| compound | space group | case | experimental value | method | remark | result |
|---|---|---|---|---|---|---|
| K2HgSnSe4 | #121 | -1.5% biaxial strain in the (001) plane | unstrained K2HgSnSe4 (I-42m): volume 28.27 Å³/atom (diffraction) | r2SCANh | - | average volume per atom 28.2 Å³ per atom |
| SrCuTeF | P4/nmm | - | - | PBE0 | - | calculated smallest direct gap 3.261 eV |
| MgAcSiBr | R-3m | on the lattice of MgAcGeBr | - | SevenNet-0+D3(BJ) (machine-learned potential) | without LO-TO splitting | highest-frequency Γ mode without LO–TO splitting 279 cm-1 |
| hcp Al | #194 | +1.6% uniaxial strain along [0001] | - | SevenNet-0 (machine-learned potential) | - | strain energy 0.629 meV per atom; uniaxial stress σ (positive in tension) 0.758 GPa |
| Lu5YO9 | #157 | - | - | r2SCAN | - | hole effective mass (harmonic mean over directions) 0.955 m0 |
| Y2Al2Se | #166 | - | - | r2SCAN | - | calculated E_gap 0.00 eV |
| Ca3PbF8 | Pm-3m | - | - | PBEsol | - | longitudinal acoustic velocity (polycrystalline average) 5.304 km/s; vt (polycrystal) 2.751 km/s; Debye temperature ΘD from the average sound velocity 377.9 K |
| LaNbO4 | #13 | - | LaNbO4 (monoclinic fergusonite, C2/c): band gap 4.35 eV (powder, UV-vis diffuse reflectance) | SOGGA | - | calculated smallest direct gap 3.583 eV |
| InAlPSb | #17 | - | - | revTPSS | - | hole effective mass (harmonic mean over directions) 0.145 m0 |
| Ta3WMo2 | #123 | - | - | SCAN | - | N(E) within ~0.2 eV of EF 0.630 states/eV per atom |
| MgCdAl4O8 | F-43m | - | - | PET-MAD-S 1.6 (machine-learned potential) | without LO-TO splitting | highest-frequency Γ mode without LO–TO splitting 818 cm-1 |
| BaSr3Li4Sb4 | #12 | - | - | HSE06 | doubtful | electron effective mass 0.36 m0 |
| GaAl2N3 | #119 | at 1.5 GPa | - | LDA | - | average volume per atom 10.6 Å³ per atom |
| Ir2ZnGe | #225 | on the lattice of Ni2ZnGe | - | SOGGA | - | calculated E_gap 0.00 eV |
| B4 MgSe | - | +2% biaxial strain in the (0001) plane | - | PET-MAD-S 1.6 (machine-learned potential) | - | strain energy 5.191 meV per atom; average of the two in-plane principal stresses (tension taken as positive) 1.522 GPa |
| TiHfS2Se2 | P-3m1 | at 6 GPa | - | HSE06+D3(BJ) | - | frequency of the lowest Γ-point optical mode (negative values denote imaginary frequencies) 50.78 cm-1 |